First-principles data

r2SCAN meta-GGA predicts that SrHf5 (P2/m) (+2.25% uniaxial strain along [010], other dimensions held) has a density of electronic states g(E) within roughly 0.2 eV on either side of the Fermi level of 1.140 states/eV per atom, a total energy per atom referenced to zero strain of 5.100 meV/atom and an axial stress under uniaxial loading (tensile positive) of 3.011 GPa.
HSE06@PBE predicts that MoWS$_{2}$Se$_{2}$ (P-6m2) (-1% biaxial strain in the (0001) plane) has a theoretical band-gap energy of 1.3 eV. In the lab, MoWS2Se2 (alloy, P63/mmc) shows an optical gap of 1.74 eV (nanostructure, UV-Vis absorbance).
GFN1-xTB (tight binding) predicts that 14H-SiC (-3.6% biaxial strain in the (0001) plane) has a total energy per atom referenced to zero strain of 47.88 meV/atom and an average in-plane normal stress (+ tensile, − compressive) of -19.84 GPa.
DFT (PBEsol) gives WCrCN (I-4m2) (at 4 GPa) a theoretical band-gap energy of 0.0 eV.
HSE06@PBE gives CdMgCa$_{2}$N$_{2}$I$_{2}$ (Cmm2) a theoretical band-gap energy of 1.7 eV.
PBE+D3(BJ) gives Pb$_{2}$RbCsBr$_{6}$ (P4/mmm) a direction-averaged hole mass m$_{h}$ (harmonic mean) of 0.180 m₀.
HSE06 hybrid DFT predicts that a 2D slab of InS has a VBM depth below vacuum of 6.9 eV.
DFT (PBE) predicts that Fe2CoPd (Pmmm) has an average volume per atom of 13 Å3/atom.
BLYP predicts that Al3BN4 (Pm) (at 8 GPa) has a theoretical direct band gap of 4.778 eV.
SevenNet-l3i5 (machine-learned potential) gives B2 ScRu (Pm-3m) a bulk modulus B$_{0}$ of 142 GPa.
r2SCAN meta-GGA gives PtCoSi$_{4}$ (R-3m) a density of electronic states g(E) within roughly 0.4 eV on either side of the Fermi level of 0.209 states/eV per atom.
WC gives NbOTe (Pmn21) (at 20 GPa) a theoretical band-gap energy of 0.0 eV.
r2SCAN+D3(BJ) predicts that Bi3SbTe6 (Pm) (-1.2% uniaxial strain along [100]) has a longest Sb bond length in the first coordination shell of 3.238 Å and an average strain perpendicular to the loading direction of 0.409 %.
DFT (PBE) predicts that LiCaAlP2 (Pmmm) (-2.25% biaxial strain in the (001) plane, other dimensions held) has a mean nearest-neighbour distance of 2.524 Å, a shortest bond length from Al to its first coordination sphere of 2.415 Å and a longest Al bond length in the first coordination shell of 2.415 Å.
GW (G0W0@PBE) gives WSTe (R3m) a theoretical direct band gap of 1.777 eV.
rigid-ion Morse (force field) gives ZrGeSi2O8 (P2/m) (remark: without LO-TO splitting) a maximum zone-center phonon frequency (no LO-TO splitting) of 993 1/cm.
PET-MAD-S 1.6 (machine-learned potential) gives ordered CoGa$_{0.5}$Al$_{0.5}$ (P4/mmm) an average volume per atom of 11 Å3/atom.
PBE+U predicts that CuZnGe2O6 (R3) (on the lattice of CuZnSn2O6) has a spin polarisation of the electronic states near the Fermi level of -96.95 %.
MACE-MPA-0 (machine-learned potential) predicts that Rh$_{2}$YSi$_{2}$ (I4/mmm) (at 4 GPa) (remark: without LO-TO splitting) has a maximum zone-center phonon frequency (no LO-TO splitting) of 444 1/cm.
DFT (PBEsol) predicts that CaCu5-type Co$_{5}$Y has a density of electronic states g(E) within roughly 0.2 eV on either side of the Fermi level of 1.509 states/eV per atom, a spin polarisation of the electronic states near the Fermi level of -78.32 % and a maximum local spin moment of 1.567 Bohr magnetons. When Co5Y (P6/mmm) is measured, the ordered moment is 1.77 μB (for Co, the larger of two sites' moments, by polarised neutron diffraction).
PBE+D3(BJ) predicts that α-V$_{2}$O$_{5}$ (at 1 GPa) has a theoretical band-gap energy of 1.7 eV. As measured, V2O5 (orthorhombic alpha-V2O5, Pmmn) at ambient pressure has an optical gap of 2.47 eV (powder, UV-Vis absorption).
DFT (PBE) predicts that ordered Mg$_{0.5}$Zn$_{0.5}$O (Pmn2$_{1}$) (-0.8% biaxial strain in the (001) plane) has a total energy per atom referenced to zero strain of 1.102 meV/atom and an average in-plane normal stress (+ tensile, − compressive) of -1.656 GPa.
DFT (PBEsol) predicts that a 2D slab of GaS (remark: doubtful) has a mean nearest-neighbour distance of 2.346 Å and an average of the 3 shortest interatomic distances from the S site of 2.346 Å.
DFT (PBE) predicts that Ta$_{2}$LiNaO$_{6}$ (R3) (-4.5% uniaxial strain along [11-20], other dimensions held) has a mean nearest-neighbour distance of 1.967 Å, a shortest bond length from O to its first coordination sphere of 1.906 Å and a longest O bond length in the first coordination shell of 2.274 Å.
optB88-vdW predicts that AlInO$_{3}$ (Imma) (-2% biaxial strain in the (010) plane) has a theoretical band-gap energy of 1.9 eV.
r2SCAN meta-GGA predicts that a 2D slab of Sb$_{2}$Se$_{2}$Te (+2.25% uniaxial strain in its plane, at right angles to a shortest lattice vector, other dimensions held) has a VBM depth below vacuum of 5.7 eV.
r2SCAN meta-GGA gives CrSr$_{2}$N$_{3}$ (P-1) (at 12 GPa) a theoretical band-gap energy of 0.8 eV.
MACE-MPA-0 (machine-learned potential) gives Zr$_{2}$PbBaO$_{6}$ (Pmm2) (+1.5% biaxial strain in the (100) plane) an average volume per atom of 16 Å3/atom.
DFT (PBE) predicts that GeSn5N8 (Pm) has a shortest bond length from Ge to its first coordination sphere of 1.853 Å and a longest Ge bond length in the first coordination shell of 1.968 Å.
r2SCAN+D3(BJ) predicts that Al3PAsSb (Cm) (+1.5% biaxial strain in the (001) plane) has a theoretical direct band gap of 1.244 eV.
DFT (PBE) predicts that Co$_{3}$MnLi$_{4}$O$_{8}$ (P2/m) has a magnetic moment per atom of 0.4 μB per atom.
r2SCAN meta-GGA gives a sheet of PbO (+2.4% uniaxial strain in its plane, at right angles to a shortest lattice vector, other dimensions held) a mean nearest-neighbour distance of 2.223 Å, a thickness between the outermost atoms of 2.700 Å, a shortest bond length from Pb to its first coordination sphere of 2.223 Å and a longest Pb bond length in the first coordination shell of 2.476 Å.